Simulation summary

[r²SCAN] L21 ScCu₂In: volume = 16 Å³/atom; vs expt.: volume 16.09 Å³/atom (diffraction)
[r²SCAN+rVV10] Ba₂Bi (I4/mmm): volume = 44 Å³/atom
[r²SCAN+rVV10] yttrium platinum bismuthide (YPtBi) (F4̄3m): volume = 25 Å³/atom
[r²SCAN+rVV10] NbAs₃O₈ (Pc): volume = 12 Å³/atom
[r²SCAN+rVV10] Ca₅Al₂Bi₆ (Pbam): volume = 30 Å³/atom
[r²SCAN] Sc₂AlSi (Amm2): volume = 20 Å³/atom
[r²SCAN] GaNb₃N₄ (Pm3̄m): volume = 11 Å³/atom
[r²SCAN+rVV10] ordered HfTe₁.₅S₁.₅ (Pm): volume = 25 Å³/atom
[r²SCAN] Ni₄SiB (Pnma): volume = 10 Å³/atom
[r²SCAN] GdAl22O34 (P-1): volume = 11 Å³/atom
[r²SCAN] Y₂Sc₂Tl₂O (I4/mmm): volume = 22 Å³/atom
[r²SCAN] CoZnGa (Pmmm): volume = 15 Å³/atom
[r²SCANh] AlGeO₃ (P3̄1m): volume = 12 Å³/atom
[r²SCAN] OsPt₃Si₄ (Pm): volume = 15 Å³/atom
[r²SCAN+D4] ordered Bi₂Te₁.₅Se₁.₅ (R3m): volume = 32 Å³/atom
[rev-vdW-DF2] C2F4 (P21/c): volume = 13 Å³/atom
[r²SCANh] Gd3CuO6 (P-1): volume = 13 Å³/atom
[r²SCAN] HgPb₄ (R3̄m): volume = 30 Å³/atom
[r²SCAN] HfNbN2 (P4/mmm): volume = 11 Å³/atom
[optB86b-vdW] Cs₂Se₃ (Cmc2₁): volume = 36 Å³/atom; vs expt.: volume 37.86 Å³/atom (diffraction)
[HSE06] Pb₃(BO₃)₂ (C2/m): volume = 16 Å³/atom
[r²SCAN] KNaMg2Si4O10F2 (C2/m): volume = 12 Å³/atom; vs expt.: volume 12.02 Å³/atom (diffraction)
[r²SCAN+rVV10] AgCuHgSnS₄ (I4̄): volume = 23 Å³/atom
[r²SCAN] K₂HgSnSe₄ (I4̄2m): volume = 29 Å³/atom; vs expt.: volume 28.27 Å³/atom (diffraction)
[r²SCAN] MgZrBi (P4/nmm): volume = 24 Å³/atom
[r²SCAN] ScHfPt₆ (P6₃/mmc): volume = 16 Å³/atom
[optB86b-vdW] Y₄CI₅ (C2/m): volume = 30 Å³/atom
[r²SCAN] orthorhombic CuS (Cmcm): volume = 17 Å³/atom; vs expt.: volume 16.71 Å³/atom (8 K, diffraction)
[r²SCAN] trinickel diarsenide (Ni₃As₂) (Ibam): volume = 13 Å³/atom
[r²SCAN] CaGe(PO₄)₂ (C2/c): volume = 12 Å³/atom; vs expt.: volume 11.48 Å³/atom (293 K, diffraction)
[r²SCAN] Ti₃TaN (Pm): volume = 15 Å³/atom
[r²SCAN] Ga4GeO7 (Pmn21): volume = 14 Å³/atom